First-principles data

AuCu3-type YTl3 (Pm-3m) by r2SCAN → volume per atom 26 A^3/atom [experimental value: volume 25.71 Å³/atom (diffraction)]
Mg2ZnSeS2 (Cmc21) by r2SCAN → formation enthalpy -1.4 eV atom⁻¹